{"compound": "Zr2P2ClBr", "system": "two-dimensional (2D) nanosheet, in-plane ε_xx = ε_yy = +2%", "method": "PBE", "computed band-gap energy [eV]": 0.42}
{"compound": "Sn2CTe6", "space_group": "#21", "method": "RPBE", "computed band-gap energy [eV]": 0.00}
{"compound": "Sc2LuAlO6", "space_group": "R3", "method": "HSE06", "computed band-gap energy [eV]": 6.51}
{"compound": "CdSnS2", "space_group": "#166", "system": "same cell size and shape as PbCdS2", "method": "HSE06@PBE", "computed band-gap energy [eV]": 0.80}
{"compound": "1T-SnSSe", "method": "HSE06", "computed band-gap energy [eV]": 1.46, "observed": "SnSSe (alloy, P-3m1): band gap 1.59 eV (nanostructure, diffuse reflectance)"}
{"compound": "AlGa6N3As4", "space_group": "#160", "method": "PBE+D3", "computed band-gap energy [eV]": 0.00}
{"compound": "Ta3RuO8", "space_group": "#148", "method": "vdW-DF2", "computed band-gap energy [eV]": 0.00}
{"compound": "2H-AlCuO2", "method": "PBE", "computed band-gap energy [eV]": 1.98}